Calculated properties

Formula & Space group & Functional & Average volume per atom [Å³/atom] & lab value \\
\hline
monoclinic RbTlGeSe3 & C2/m, monoclinic & r2SCAN+rVV10 & 31 & - \\
monoclinic MgSb2Se4 & C2/m, monoclinic & r2SCAN+rVV10 & 26 & - \\
tetragonal Sr2ScO3F & P4/nmm, tetragonal & r2SCAN & 15 & - \\
orthorhombic potassium diuranate & Imma, orthorhombic & r2SCAN & 17 & K2U2O7 (P21): volume = 15.93 Å³/atom (diffraction) \\